Simulation summary

[DFT (PBEsol)] cesium sodium tantalum sulfide (CsNa2TaS4) (space group I-42m): lowest optical phonon at the zone centre (negative if imaginary) = 51.61 cm⁻¹
[HSE06 hybrid DFT] TiIrRhGa intermetallic (space group I-4m2): density of states within about 0.4 eV of the Fermi level = 0.209 states/eV per atom
[r2SCAN meta-GGA] Ti2RuAl3 intermetallic (space group P63/mmc): density of states within about 0.4 eV of the Fermi level = 0.822 states/eV per atom
[optPBE-vdW] CsKZnSn (space group Ama2), neutral Sn vacancy, 32-atom cell, from the pure elements (remark: doubtful: it includes the strain energy of another functional's geometry): formation energy = 1.85 eV
[optPBE-vdW] Ba2PtPdGa6 intermetallic (space group R-3m), (11-20)-oriented surface, 13.1 Å slab (remark: doubtful: it includes the strain energy of another functional's geometry): surface energy = 0.76 J/m2
[r2SCAN meta-GGA] Cu2InSeS2 (space group Cc), Te substituting for Se, 1 in 6: density of states within about 0.4 eV of the Fermi level = 0.466 states/eV per atom
[MS1] SrAu2Sn2 (space group P21/m), (010) surface, 9.2 Å film (remark: doubtful: the cells may differ in a second way, such as a distortion that only some of them made, so their differences needn't come from the stated change): work function = 3.85 eV
[r2SCAN meta-GGA] AlGaIn2N2P2 (space group Pm): formation energy = -0.33 eV/atom
[mBEEF] Ag4In intermetallic (space group R-3m), (10-11)-oriented surface, 7.7 Å slab: density of states within about 0.2 eV of the Fermi level = 0.332 states/eV per atom
[HSE06 hybrid DFT] chromium titanium hafnium nitride (CrTiHfN3) (space group P3m1), (11-20)-oriented surface, 9.2 Å slab (remark: not the ground state; doubtful: the cells may be in different spin or electronic states, so their differences needn't come from the stated change): work function = 3.07 eV
[HSE06 hybrid DFT] B-Nb2O5 (space group C2/c), La substituting for Nb, 1 in 8: calculated widest gap near the Fermi level = 2.520 eV, calculated gap between filled and empty levels = 2.520 eV, net spin moment of the cell = 2 μB, largest spin moment on one atom = 1.107 μB [lab value: Nb2O5 (phase not stated): band gap = 3.4 eV (n-type)]
[r2SCAN+SOC] La9In3O2 (space group P-3m1), Sc substituting for In (site 2 of 2), 1 in 6: density of states within about 0.4 eV of the Fermi level = 0.956 states/eV per atom
[HSE06 hybrid DFT] SnSSe (space group C2): calculated widest gap near the Fermi level = 2.379 eV, calculated gap between filled and empty levels = 2.379 eV [lab value: SnSSe (alloy, P-3m1): band gap = 1.59 eV (nanostructure, diffuse reflectance)]
[r2SCAN meta-GGA] manganese gold indium antimonide (MnAu7In2Sb2) (space group I4/mmm) (remark: not the ground state): lattice constant a = 4.015 Å, lattice constant c = 33.14 Å
[PET-OMat-S (machine-learned potential)] SrCa3Au2Zn6 intermetallic (space group Pm): bulk modulus = 44 GPa
[BEEF-vdW] PdK5O2Br (space group P4/mmm), neutral interstitial K, 36 atoms/cell: calculated widest gap near the Fermi level = 0.223 eV, calculated gap between filled and empty levels = 0.000 eV
[r2SCAN meta-GGA] silver chromium telluride (AgCrTe2) (space group R-3m), (11-20)-oriented surface, 7.9 Å slab: electron affinity = 5.04 eV
[MACE-MPA-0+D3(BJ) (machine-learned potential)] SnHf2GeO8 (space group I-4m2): formation energy = -2.69 eV/atom
[r2SCAN meta-GGA] α-TeO2 (space group P41212), Te-site Ta, on 1 of 8 sublattice sites: lattice constant c = 7.123 Å, mean distance from the doped site to its 4 nearest neighbours = 1.985 Å
[HSE06 hybrid DFT] InGa2As2Sb (space group Cm), (010) surface, 10.5 Å film: ionization potential = 5.18 eV
[DFT-LDA] AuAg5Zn6 intermetallic (space group Cmmm), Zn-site Ga (next to 6 Ag and 2 Au), on 1 of 18 sublattice sites (remark: doubtful: it includes the strain energy of another functional's geometry): substitution energy = 0.09 eV
[HSE06 hybrid DFT] scandium hafnium nitride (Sc5Hf3N8) (space group R-3m), N-site C (next to 2 Hf and 4 Sc), on 1 of 16 sublattice sites: density of states within about 0.4 eV of the Fermi level = 0.150 states/eV per atom
[r2SCAN meta-GGA] Pd2In3 intermetallic (space group P-3m1), In-site Pb (6-fold site), Pb doping level: 3.7% (remark: doubtful: differences from other cells or methods may come from unequal k-meshes, smearings or other settings): mean distance from the doped site to its 6 nearest neighbours = 2.832 Å
[DFT (PBEsol)] rubidium sodium iridium bromide (Rb2NaIrBr6) (space group P-3m1): bulk modulus = 9 GPa
[SevenNet-0 (machine-learned potential)] Ta5Mo4Ni intermetallic (space group P4/mmm): shear modulus (Hill average) = 35.05 GPa, Young's modulus (Hill average) = 100.0 GPa, elastic constant C11 = 281.5 GPa, elastic constant C12 = 200.2 GPa, elastic constant C13 = 201.3 GPa, elastic constant C33 = 279.5 GPa
[DFT (PBEsol)] MgSc2Mn intermetallic (space group P4/mmm), (110)-oriented surface, 4.5 Å slab: work function = 3.35 eV
[PET-OMAD-S (machine-learned potential)] Ba6Mg5Ag (space group Cmmm): formation energy = -0.05 eV/atom
[DFT (PBEsol)] SrMgNiGa (space group R3m), neutral Ni-on-Mg antisite, 32-atom cell: density of states within about 0.4 eV of the Fermi level = 0.666 states/eV per atom
[r2SCAN meta-GGA] La3Rh2In3 intermetallic (space group C2/m), (010)-oriented surface, 4.8 Å slab: surface energy = 1.07 J/m2
[HSEsol] Nb5Al intermetallic (space group Cmmm), (010)-oriented surface, 6.8 Å slab (remark: doubtful: it includes the strain energy of another functional's geometry): surface energy = 2.94 J/m2
[HSE06 hybrid DFT] gadolinium molybdenum oxide (Gd6MoO12) (space group R-3), O-site N (next to 4 Gd), N doping level: 8.33% (remark: doubtful): calculated widest gap near the Fermi level = 2.320 eV, calculated gap between filled and empty levels = 1.963 eV, net spin moment of the cell = 41 μB, largest spin moment on one atom = 6.840 μB
[MACE-MPA-0 (machine-learned potential)] inverse Heusler Mn2CoGe (space group F-43m), Ni substituting for Ge, 1 in 8: substitution energy = 1.07 eV